First-principles data

Compound; Symmetry; System; Method; Remark; Result; experiment
trigonal C5N2Ti6; P-3m1; -; r²SCAN+rVV10; -; mean atomic volume 10.0 Å³/atom; -
orthorhombic Li-Pt-Ag-Sn compound Li7Pt2Ag9Sn6; Pmm2; -; r²SCAN; -; "shear modulus G 21 GPa; Young's modulus 58 GPa"; -
rhombohedral AgAs2Cr2S4; R-3m; -; r²SCAN; the magnetic order is undecided; "maximum local magnetic moment 2.71 μB; saturation magnetisation μ_0M_s 0.36 T; absolute DOS spin polarization at EF 74 %; energy of the lowest non-ferromagnetic order relative to the ferromagnetic state 0.0 meV per magnetic atom"; -
SrC2; P3121; -; derived from a search for surface states (r²SCAN); -; fraction of the bulk semilocal band gap retained at the surface 92 %; -
γ-CMo; -; (21-30) face; DFT-LDA; -; surface energy per unit area 4.00 J/m2; -
VW2C3; P63/mmc; -; r²SCAN; -; "density 12.71 g/cm3; ΔE vs. competing phases 75 meV/atom; cohesive energy 7.49 eV atom⁻¹; D(EF) 0.30 per eV per atom"; -
orthorhombic zirconium ruthenium aluminum carbide Zr2Ru9AlC3; Pmmm; -; RPBE; -; DFT-RPBE adsorption energy E_ads of N -1.21 eV; -
orthorhombic sodium tin iodide NaSnI3; Pnma; -; HSE; -; "calculated smallest direct band-gap energy Eg,dir 1.76 eV; calculated electronic band gap Eg with SOC included 1.48 eV; density 4.37 g/cm3; ΔE vs. competing phases 40 meV/atom"; -
monoclinic ClDyO3Ti; C2/m; -; r²SCAN+rVV10; -; K0 108 GPa; -
triclinic B4BiO12Sc2Y; P-1; (-211) face; r²SCAN; -; surface energy per unit area 0.78 J/m2; -
orthorhombic CoGeTe; Pbca; -; r²SCAN; -; mean atomic volume 17.7 Å³/atom; -
triclinic Al2Bi8CrO36Si9; P1; -; r²SCAN; -; magnetic moment per atom 0.00 Bohr magnetons per atom; -
monoclinic CdCuLiS2Se2Si; C2; -; r²SCAN+rVV10; -; mean atomic volume 21.0 Å³/atom; -
orthorhombic Cs-Pt-In compound Cs2Pt2In; Immm; face: (0 0 1); r²SCAN+rVV10; -; E_surf of the energetically most favourable (001) termination 0.20 J/m2; -
monoclinic Ba5In2Ir4O24Sc2Sr7; P2; without spin polarization; r²SCAN; -; heat of formation -2.53 eV atom⁻¹; -
monoclinic Ba3Bi3Ge2H3O3; C2/m; -; HSE; -; calculated band gap Eg 0.27 eV; -
Pd5PtSnSi2; P212121; -; r²SCAN; -; K0 169 GPa; -
orthorhombic BaO8SeV2; Pnma; -; a fit to the RPA's screening (on r²SCAN's bands); -; inverse range of the dielectric screening 1.33 Å⁻¹; -
monoclinic palladium boride Pd6B; C2; (001) face; r²SCAN; -; "meta-GGA (r2SCAN) adsorption energy for *H -0.78 eV; meta-GGA (r2SCAN) adsorption energy for *O 0.89 eV; E_ads(H) − E_ads(O) (r2SCAN) -1.67 eV"; -
cubic Li-Au compound Li15Au4; I-43d; -; r²SCAN; -; magnetic moment per atom 0.00 Bohr magnetons per atom; -
monoclinic silver copper zirconium telluride AgCuZrTe3; C2/m; -; HSE; -; calculated band gap Eg 0.69 eV; -
LaSi; Cmcm; -; r²SCAN; -; mean atomic volume 25.9 Å³/atom; LaSi (Pnma): volume = 25.16 Å³/atom (diffraction)
cubic FSY; P213; -; r²SCAN+rVV10; -; heat of formation -3.35 eV atom⁻¹; -
Ca5Pd2Ga; I4/mcm; -; r²SCAN; -; heat of formation -0.56 eV atom⁻¹; -